First-principles data

ordered AlP0.5Sb0.5 (R3m), (11-20) face, 4.1 Å thick by PW91 => valence band maximum below the vacuum level 5.40 eV
Cd1 O3 Zn2 (Imm2) by PBE0@PBE => calculated minimum direct band gap 2.362 eV
PtAuSnGe7 (P1) by DFT-PBE (remark: doubtful) => electronic density of states near the Fermi level (within about 0.4 eV) 0.356 states/eV per atom
C1 Ge7 (P-43m) by DFT (LDA) => estimated Vickers hardness (empirical correlation) 9.175 GPa, longitudinal sound speed in the polycrystalline material 5.445 km s⁻¹, S-wave velocity of the polycrystalline material 3.257 km s⁻¹, Debye temperature (elastic) 403.1 K
rock salt PbSe, (110) face, 10.9 Å thick by DFT-PBEsol => EA 4.45 eV [measured: PbSe (Fm-3m): electron affinity = 4.2 eV]
Ta2O5 (Pmmn) by HSE06@PBE => calculated minimum direct band gap 4.702 eV [measured: Ta2O5 (Amm2): band gap = 4.0 eV (powder, diffuse reflectance)]
orthorhombic perovskite BaPbO3 by PBE0 => calculated maximum bandgap in the neighbourhood of the Fermi energy 1.183 eV, calculated energy of the lowest unoccupied state relative to the highest occupied state 1.183 eV
Co1 Si2, slab cut parallel to the (110) plane, ~11 Å thick, outermost Si replaced by Cu by WC => net magnetic moment μ 0.06 μ_B/atom
rutile-type RuO2 by DFT-PBEsol => electronic density of states near the Fermi level (within about 0.2 eV) 0.568 states/eV per atom
alpha-SnSe (Pnma), sheet, 2 layers by rev-vdW-DF2 => valence band maximum below the vacuum level 4.55 eV [measured: SnSe (orthorhombic (GeS-type, Pnma)): ionisation energy = 4.92 eV ((100) face, XPS secondary cut-off)]
O4 Si1 Ti1 (Cmmm) by DFT-PBEsol => orientationally averaged effective hole mass (harmonic average) 1.766 m_e, G_Hill 149.7 GPa, polycrystalline Young's modulus (Hill) 375.9 GPa, Poisson's ratio (Hill) 0.256, longitudinal sound speed in the polycrystalline material 10.36 km s⁻¹
Cu2 Ge1 Se4 Zn1 (I-4) by DFT (LDA) => calculated energy of the lowest unoccupied state relative to the highest occupied state 0.000 eV
ordered Mo0.25W0.75S2, nanosheet by revPBE => EA 3.82 eV
Co1 Ge4 Ni1 (R-3m), Ge_Co⁰, 24-atom simulation cell by DFT-PBEsol => electronic density of states near the Fermi level (within about 0.4 eV) 0.373 states/eV per atom
Nb2C (P-3m1), (10-10) surface, 5.4 Å film by DFT-PBEsol => work function 3.43 eV
C2 Si1 W1 (P3m1), V_C⁰ (next to 1 Si and 3 W), 32-atom supercell, referenced to the pure elements by DFT-PBEsol => energy of formation 0.69 eV